1. Fe-Mn-Al compound FeMnAl2 (P4/mmm, no. 123): WC net spin moment 0.6 μB/atom [experimental value: FeMnAl2 (alloy, Pm-3m): saturation moment per atom = 0.44 μB (2 K, SQUID)]
2. GaSb5Te9 (P3m1, no. 156): LDA (remark: doubtful: it includes the strain energy of another functional's geometry) formation energy per atom -0.1 eV/atom
3. Ag2SiSeTe2 (Cmc2_1, no. 36), -1.6% biaxial strain in the (100) plane: PET-OMat-S+D3(BJ) (machine-learned potential) atomic volume 27 Å3/atom
4. HfRu3C (hafnium ruthenium carbide) (Pm-3m, no. 221), -1.6% biaxial strain in the (110) plane: OFR2 atomic volume 13 Å3/atom
5. double perovskite Cs2NaYBr6, +1.6% biaxial strain in the (001) plane: PET-OMat-S (machine-learned potential) atomic volume 39 Å3/atom [experimental value: unstrained Cs2NaYBr6 (Fm-3m): volume = 36.12 Å³/atom (diffraction)]
6. GeH3Cl (Cmc21), +2% biaxial strain in the (001) plane: PET-OMat-S+D3(BJ) (machine-learned potential) atomic volume 16 Å3/atom
7. Hf6Sn2As (hafnium tin arsenide) (P-62m, no. 189): PBEsol C33 160.6 GPa, C44 80.43 GPa, ν (Hill average) 0.305, aggregate compressional wave velocity VP 4.133 km/s, speed of sound (shear waves, polycrystal) 2.188 km/s, θD from the mean sound velocity 266.0 K
8. Hf-Ir-Pd-In compound Hf3IrPdIn3 (P-6, no. 174): r2SCAN cell parameter a 7.443 Å, cell length c 3.314 Å, density ρ 12.31 g/cm3, average nearest-neighbor distance ⟨dNN⟩ 2.800 Å, shortest Ir nearest-neighbour distance 2.722 Å, distance from iridium to the furthest atom in its first coordination sphere 3.314 Å
9. AgAlSTe (C2, no. 5), C2 order: r2SCAN (remark: doubtful) harmonic average of the effective mass of holes over crystal directions 0.669 mₑ
10. Ru-Ir-Rh-Co compound Ru4Ir3RhCo2 (C2, no. 5): PBEsol formation energy per atom 0.0 eV/atom
11. alpha-Na2UO4, +4.5% shear strain between [010] and [100]: LDA calculated lowest direct bandgap 1.916 eV
12. Pb4MnSe2Te3 (I4mm, no. 107), +2.4% biaxial strain in the (001) plane: HSE06 (remark: not the ground state) maximum spin magnetic moment on a single atom 4.665 μB, elastic strain energy 11.89 meV per atom, mean in-plane stress (negative in compression) 2.383 GPa
13. A15 Ta3Sn, +1% biaxial strain in the (110) plane: PBEsol DOS near EF (about ±0.2 eV) 1.120 states/eV per atom, elastic strain energy 2.071 meV per atom, mean in-plane stress (negative in compression) 1.815 GPa
14. LiCoF4 (lithium cobalt fluoride) (Cmmm, no. 65): LDA (remark: not the ground state) maximum spin magnetic moment on a single atom 2.700 μB [experimental value: LiCoF4 (P21/c): ordered moment = 3.62 μB (for Co, 2 K, neutron powder diffraction)]
15. Mg8SSe7 (P3m1, no. 156), -4.5% biaxial strain in the (0001) plane: vdW-DF-C09 calculated bandgap 2.7 eV
16. TiNbCr2N4 (titanium niobium chromium nitride) (Pmm2, no. 25), at 4.5 GPa: r2SCAN DOS near EF (about ±0.2 eV) 0.414 states/eV per atom, spin polarization P close to the Fermi level 10.41 %, maximum spin magnetic moment on a single atom 2.630 μB
17. Ir-Ni compound Ir3Ni5 (Cmmm, no. 65): PBEsol+DMFT largest long-lived d-shell local moment in the paramagnetic state 0.227 μB, maximum instantaneous local moment of a d shell 1.066 μB, quasiparticle mass enhancement factor m*/mb 1.419
18. ZrPt2Se6 (zirconium platinum selenide) (C2/m, no. 12): r2SCAN+rVV10 atomic volume 23 Å3/atom
19. BaLaFeTaO6 (Cm, no. 8), on the lattice of BaLaFeBiO6: HSE06 maximum spin magnetic moment on a single atom 3.698 μB
20. Na3TaSe4 (sodium tantalum selenide) (I-42m, no. 121): HSE06 density ρ 3.607 g/cm3, average nearest-neighbor distance ⟨dNN⟩ 2.588 Å, cell parameter a 6.478 Å, cell length c 12.41 Å, avg. 1NN shell distance (Se site) 2.393 Å
21. Ge2Sb2Se5 (Cm, no. 8), +0.5% uniaxial strain along [100]: r2SCAN cell parameter a 12.79 Å, unit-cell parameter b 5.706 Å
22. Nb2Co (P-3m1): SCAN+rVV10 net spin moment 0.5 μB/atom
23. Y6In3O2 (I4/mmm), +0.8% biaxial strain in the (001) plane: HISS atomic volume 25 Å3/atom
24. Rh5Pt (Cmmm): r2SCAN+rVV10 DOS near EF (about ±0.2 eV) 1.356 states/eV per atom